DFT results

Task: estimate the EAM (force field) result for Pd (Fm-3m) (at 20 GPa).
Answer: atomic volume 13.5 Å³/atom
Experiment gives Pd (Fm-3m) at ambient pressure a volume of 14.75 Å³/atom (diffraction).

Q: What does PBE give for rhombohedral tantalum niobium molybdenum carbide TaNbMoC2 (R3m)?
A: The atomic volume is 12.5 Å³/atom.

Task: estimate the PBE result for Nb3W3Al2 (R32).
Answer: formation enthalpy -0.11 eV per atom

Task: estimate the HSE06@PBE result for defect chalcopyrite cadmium gallium telluride.
Answer: calculated E_g 1.76 eV